Simulation summary

rigid-ion Morse (force field) run on Ca1 O3 Sn1 in Amm2 finished: relative energy vs. the Pm-3m polymorph = -0.18 meV per atom
PBE run on Al1 Ba1 Ge1 H1 in P3m1 finished: average volume per atom = 22 Å3/atom [lab value: volume 21.32 Å³/atom (300 K, diffraction)]
PBE run on CoCu2Pd3In6 in P2/m finished: N(E) within ~0.4 eV of EF = 0.466 states/eV per atom, spin polarization near the Fermi level = -8.55 %, maximum local spin moment = 0.573 μB
PET-MAD-S 1.6 (machine-learned potential) run on Br2 H1 Na1 Sn1 in P4/mmm finished: formation energy from the elements = -0.7 eV atom⁻¹
revPBE run on Hf2 Pt1 S8 Sn1 in P2/m, under uniaxial strain of -2.4% in the [100] direction, other dimensions fixed finished: me* = 0.46 mₑ
rev-vdW-DF2 run on CdSnS2 in P4mm finished: formation energy from the elements = -0.4 eV atom⁻¹
PET-OMat-S (machine-learned potential) run on ordered IrNiGe₀.₅Si₁.₅ in Pm finished: formation energy from the elements = -0.5 eV atom⁻¹
HSE06@PBE run on Ga1 Hg1 Se1 Te1 in C2 finished: theoretical lowest direct band-gap energy E_dir = 1.701 eV
PBEsol run on Cd2 Li1 Pt1 in Fm-3m, cell parameters taken from LiPtIn₂ finished: N(E) within ~0.2 eV of EF = 0.325 states/eV per atom, average electron speed at the Fermi level = 10.34 10⁵ m/s, Voigt–Reuss–Hill shear modulus = 25.50 GPa, E_Hill = 69.55 GPa, elastic constant C11 = 93.45 GPa, elastic constant C12 = 80.71 GPa
PBE0 run on SC16 AlAs finished: theoretical band gap = 1.8 eV [lab value: AlAs (F-43m): band gap 2.16 eV (298 K)]
PBEsol run on marcasite-type FeSe₂ finished: Voigt–Reuss–Hill shear modulus = 102.9 GPa, E_Hill = 247.7 GPa
PBE run on Ca1 O6 Pb1 Zr2 in Cmmm finished: direction-averaged hole mass mh (harmonic mean) = 0.539 mₑ, Voigt–Reuss–Hill shear modulus = 81.86 GPa, E_Hill = 207.5 GPa, VRH Poisson's ratio = 0.267, vL (polycrystal) = 6.427 km s⁻¹
PBEsol run on Hf2 Si4 V1 W1 in Pmmm finished: N(E) within ~0.2 eV of EF = 0.717 states/eV per atom
PBEsol run on EuMnCoAs2 in I-4m2, +2.4% uniaxial strain along [110], other dimensions held finished: average nearest-neighbor distance = 2.474 Å, smallest first-neighbour distance of europium = 3.139 Å, distance from Eu to its farthest first-shell neighbor = 3.299 Å
PBEsol run on Ba2 Mn1 O6 V1 in Pmm2, +3% biaxial strain in (001), no Poisson relaxation finished: N(E) within ~0.2 eV of EF = 0.172 states/eV per atom, spin polarization near the Fermi level = 58.86 %, maximum local spin moment = 3.113 μB, average in-plane normal stress (+ tensile, − compressive) = 7.115 GPa
SevenNet-l3i5 (machine-learned potential) run on Ge1 O4 Zr1 in P2₁/m, under uniaxial strain of -2% in the [010] direction finished: ΔE vs. the undeformed cell = 2.445 meV per atom, uniaxial normal stress (compression negative) = -3.312 GPa
HSE06 run on B2 Ga3 N1 P4 in R3m, shear strain of +6.75% between the [0001] and [11-20] directions finished: theoretical lowest direct band-gap energy E_dir = 0.466 eV
MACE-MPA-0 (machine-learned potential) run on MgAgAs-type ErNiSb, -0.75% biaxial strain parallel to (001) finished: average volume per atom = 21 Å3/atom [lab value: unstrained ErNiSb (F-43m): volume 20.55 Å³/atom (diffraction)]
PBEsol run on Heusler TiCo₂Sn in Fm-3m finished: net magnetic moment μ = 0.5 μB/atom [lab value: saturation moment per atom 0.4925 μB (L2_1 Heusler, 5 K, SQUID magnetometry)]
r2SCAN run on Al2 B3 Ga1 N6 in P-6m2 finished: me* = 0.86 mₑ
r2SCAN run on cubic perovskite NaNbO₃ finished: theoretical lowest direct band-gap energy E_dir = 2.837 eV [lab value: NaNbO3 (Pbcm): smallest direct gap 4.45 eV (295 K, spectroscopic ellipsometry)]
PET-OMat-S (machine-learned potential) run on ordered Ge₀.₂Si₀.₈C in R3m, -1.5% biaxial strain parallel to (0001) finished: ΔE vs. the undeformed cell = 8.455 meV per atom, average in-plane normal stress (+ tensile, − compressive) = -8.651 GPa
PBE+D3(BJ) run on Cu1 P2 Sb1 Se6 in P-31c, +0.8% biaxial strain parallel to (11-20) finished: ΔE vs. the undeformed cell = 0.421 meV per atom, average in-plane normal stress (+ tensile, − compressive) = 0.390 GPa
GLLB-SC run on ordered ZnS₀.₇₅Se₀.₂₅ in P3m1, under uniaxial strain of +2% in the [11-20] direction finished: me* = 0.18 mₑ
PBEsol run on Ni1 Ru1 in P4/mmm, cell parameters taken from NiFe finished: polycrystalline shear wave velocity = 3.887 km s⁻¹, Debye temperature from elastic constants = 586.5 K
PBEsol run on Al1 O3 Sc1 in R32, under uniaxial strain of -1% in the [0001] direction finished: cell parameter a = 5.081 Å, c-axis length = 13.43 Å, crystallographic density Dx = 3.980 g/cc, average nearest-neighbor distance = 1.953 Å, smallest first-neighbour distance of oxygen = 1.910 Å, distance from O to its farthest first-shell neighbor = 2.010 Å [lab value: unstrained Al1 O3 Sc1 (perovskite, Pnma): density 4.28 g/cm³]
PBEsol run on Nb2ZrMoO8 in Pmm2, -1.5% uniaxial strain along [010] finished: distance from O to its farthest first-shell neighbor = 2.614 Å, mean transverse strain ε_trans = 0.413 %
rev-vdW-DF2 run on ordered W₀.₅Mo₀.₅Te₂ in P-6m2, +0.5% biaxial strain parallel to (0001) finished: average volume per atom = 26 Å3/atom
rev-vdW-DF2 run on Ni1 Ru1 Si2 in P2₁ (remark: doubtful: it includes the strain energy of another functional's geometry) finished: formation energy from the elements = -0.6 eV atom⁻¹
mBJ run on Na2La2Si3O10 in I4/mmm finished: me* = 4.59 mₑ
PET-OMat-S (machine-learned potential) run on CdZn2Sn in F-43m finished: formation energy from the elements = 0.2 eV atom⁻¹
RPBE run on In1 S1 Sc1 Si1 in P3m1 (remark: doubtful) finished: N(E) within ~0.2 eV of EF = 0.154 states/eV per atom